{"compound": "Lu2O2(SeO3)", "space_group": "Cc, #9", "method": "HSE06 hybrid DFT", "theoretical band gap [eV]": 4.68}
{"compound": "KNaSn2Bi2", "space_group": "P63mc, #186", "method": "r2SCAN meta-GGA", "magnetic moment [μB/atom]": 0.00}
{"compound": "Li5Ni8Al5O18", "space_group": "C2/m, #12", "method": "r²SCAN+U", "volume [Å³/atom]": 8.6}
{"compound": "Si2IBr4", "space_group": "P-1, #2", "method": "r²SCAN+D3", "theoretical least direct gap [eV]": 2.84}
{"compound": "YFe4B8", "space_group": "Fmmm", "method": "r2SCAN meta-GGA", "magnetic moment [μB/atom]": 0.00}
{"compound": "MoSBr", "space_group": "F-43m, #216", "method": "r²SCAN+D4", "density [g/cm³]": 5.57, "energy above competing phases [meV/atom]": -40}
{"compound": "Fe3Co4Al", "space_group": "R-3m, #166", "method": "r2SCAN meta-GGA", "density [g/cm³]": 7.81, "energy above competing phases [meV/atom]": -5, "cohesive energy [eV/atom]": 4.87, "states at Fermi level [per eV per atom]": 0.15}
{"compound": "Zn2NI", "space_group": "Pnma, #62", "method": "r²SCAN+rVV10", "bulk modulus [GPa]": 68}
{"compound": "Hf3NiPd2Al3", "space_group": "P-62m, #189", "method": "r2SCAN meta-GGA", "volume [Å³/atom]": 16.7}
{"compound": "La2ZnHfO6", "space_group": "P21/c", "method": "r²SCANh", "theoretical band gap [eV]": 5.52}
{"compound": "ZnAsO2Cl", "space_group": "P21, #4", "method": "HSE06+D3", "theoretical least direct gap [eV]": 4.66, "density [g/cm³]": 4.06, "energy above competing phases [meV/atom]": 66}
{"compound": "BeSi(PO4)2", "space_group": "C2, #5", "method": "r2SCAN meta-GGA", "shear modulus [GPa]": 45.3, "Young's modulus [GPa]": 83}
{"compound": "Lu2O2IBr", "space_group": "P21/m", "method": "HSEsol", "volume [Å³/atom]": 24.9}
{"compound": "Ag4IrO4", "space_group": "I422, #97", "method": "r2SCAN meta-GGA", "largest atomic moment [μB]": 0.77, "magnetisation [T]": 0.00, "size of the spin polarisation at Fermi level [%]": 0.0, "lead of parallel spins over the best other order [meV per magnetic atom]": -112}
{"compound": "Rh2MoO6", "space_group": "P2, #3", "method": "r2SCAN meta-GGA", "theoretical band gap [eV]": 0.34}
{"compound": "Na3Mn5Si8O24", "space_group": "C2/m, #12", "expt.": "density 3.45 g/cm³ (ungarettiite, single crystal, from X-ray cell)", "method": "r²SCAN+U+rVV10", "density [g/cm³]": 3.49, "energy above competing phases [meV/atom]": 5}
{"compound": "NaSnAs", "space_group": "P63mc", "method": "the RPA on formation and cohesion (on PBEsol's orbitals)", "remark": "from white Sn", "formation energy by the RPA [eV per atom]": -0.40}
{"compound": "trisodium vanadate", "space_group": "P63mc, #186", "expt.": "Na3VO4 (phase not stated): formation enthalpy -420 kcal/mol (298 K)", "method": "r2SCAN meta-GGA", "formation energy [eV/atom]": -2.33}
{"compound": "La2Mn3P4", "space_group": "Ibam, #72", "method": "r2SCAN meta-GGA", "formation energy [eV/atom]": -1.06}
{"compound": "LaNb3O6", "space_group": "R32, #155", "method": "r2SCAN meta-GGA", "density [g/cm³]": 6.26, "cohesive energy [eV/atom]": 7.02}
{"compound": "NdCu3FeTi3O12", "space_group": "R-3, #148", "method": "r²SCAN+U", "gain of the lowest order found, collinear or not, over the try's own [meV per magnetic atom]": 0.0, "gain of a non-collinear order with the crystal held [meV per magnetic atom]": 0.0, "gain of a non-collinear order over the lowest collinear one [meV per magnetic atom]": 0.0, "gain of a non-coplanar order over the lowest flat or collinear one [meV per magnetic atom]": 0.0, "lead of the lowest order, collinear or not, over parallel spins [meV per magnetic atom]": 26}
{"compound": "TbVO4", "space_group": "I41/amd", "method": "HSE06 hybrid DFT", "remark": "4f levels left out", "theoretical band gap [eV]": 4.49}
{"compound": "MnCoIrSi", "space_group": "I-4m2, #119", "method": "r2SCAN meta-GGA", "magnetic moment [μB/atom]": 0.00}
{"compound": "ScPd", "space_group": "Pnma, #62", "expt.": "ScPd (Pm-3m): formation enthalpy -179 kJ/mol", "method": "r2SCAN meta-GGA", "formation energy [eV/atom]": -0.89}
{"compound": "Ba3BN3", "space_group": "P4/mmm, #123", "method": "r2SCAN meta-GGA", "formation energy [eV/atom]": -1.00}
{"compound": "Ca3PbN", "space_group": "Pm-3m, #221", "method": "DFT (PBE)", "density [g/cm³]": 4.72, "cohesive energy [eV/atom]": 3.54, "states at Fermi level [per eV per atom]": 0.86}
{"compound": "potassium azide", "space_group": "C2/m, #12", "method": "HSE06 hybrid DFT", "theoretical least direct gap [eV]": 5.29}
{"compound": "CaPbSiO5", "space_group": "P-1", "method": "r2SCAN meta-GGA", "magnetic moment [μB/atom]": 0.00}
{"compound": "Mn2NiBe", "space_group": "P4mm, #99", "method": "r²SCAN+rVV10", "density [g/cm³]": 6.67, "energy above competing phases [meV/atom]": 61, "cohesive energy [eV/atom]": 4.11, "states at Fermi level [per eV per atom]": 0.52}
{"compound": "antifluorite K2ReBr6", "space_group": "Fm-3m", "expt.": "volume 31.65 Å³/atom (diffraction)", "method": "HSE06+D3", "volume [Å³/atom]": 29.6}
{"compound": "Li2Ru", "space_group": "Ibam, #72", "method": "r²SCAN+rVV10", "formation energy [eV/atom]": 0.28}
{"compound": "Li3Co2Ge2", "space_group": "R-3m", "method": "r2SCAN meta-GGA", "formation energy [eV/atom]": -0.24}